First-principles data

With SevenNet-l3i5 (machine-learned potential), we obtain for Ru4GeC3 (space group R3m) a volume of 13.3 Å³/atom.
Measurements on NaMgF3 (Pnma) find a volume of 11.29 Å³/atom (diffraction). With SevenNet-l3i5 (machine-learned potential), we obtain for cubic NaMgF3 a volume of 12.4 Å³/atom.
Calculations on Ca3VRhO6 (space group R-3c) with PBE+U yield a largest spin moment on one atom of 1.890 μB.
With PBE, we obtain for ordered Ge0.5Si0.5O2 (space group C2) ((001) in-plane biaxial strain of -0.75%) (remark: doubtful) a hole mass (harmonic mean over directions) of 3.485 m_e.
With SevenNet-l3i5 (machine-learned potential), we obtain for LaTi2BiO6 (space group R32) (remark: without LO-TO splitting) a top optical phonon of 599 cm-1.
With PBE, we obtain for ordered Mg0.5Cd0.5C6 (space group P6/mmm) (at a pressure of 10 GPa) (remark: doubtful) a density of states within about 0.4 eV of the Fermi level of 0.157 states/eV per atom.
With HSE06, we obtain for ScCu2GaO4 (space group P-3m1) (+3% (0001) biaxial strain, out-of-plane dimension fixed) a calculated smallest direct gap of 2.965 eV.
With PET-MAD-S 1.6 (machine-learned potential), we obtain for W6RhPt (space group P4/mmm) a volume of 15.4 Å³/atom.
With WC, we obtain for MnFe7 (space group Cmmm) (+1% biaxial strain in the (010) plane) a net moment of 2.00 μB/atom.
With LDA, we obtain for Co3NiSi8 (space group R-3m) (at a pressure of 20 GPa) a density of states within about 0.4 eV of the Fermi level of 0.241 states/eV per atom.
With WC, we obtain for TaMoN (space group P3m1) a density of states within about 0.2 eV of the Fermi level of 0.614 states/eV per atom and a mean Fermi velocity of 5.567 10⁵ m/s.
With PBEsol, we obtain for NaLiTa2O6 (space group R32) a volume of 11.3 Å³/atom.
With PBEsol, we obtain for a two-dimensional crystal of GeSe an electron affinity of 3.45 eV.
Measurements on CrTe (P63/mmc) find a bulk modulus of 45.2 GPa. Calculations on NaCl-type CrTe with r2SCAN yield a bulk modulus of 65 GPa.
Calculations on Mg2CuO3 (space group Immm) with RPBE+D3 (remark: doubtful: it includes the strain energy of another functional's geometry) yield an energy of formation of -1.87 eV/atom.
Calculations on ordered PdGe0.25Si0.75 (space group P21/m) with SevenNet-0 (machine-learned potential) yield a lowest optical phonon at the zone centre (negative if imaginary) of 55.45 cm⁻¹.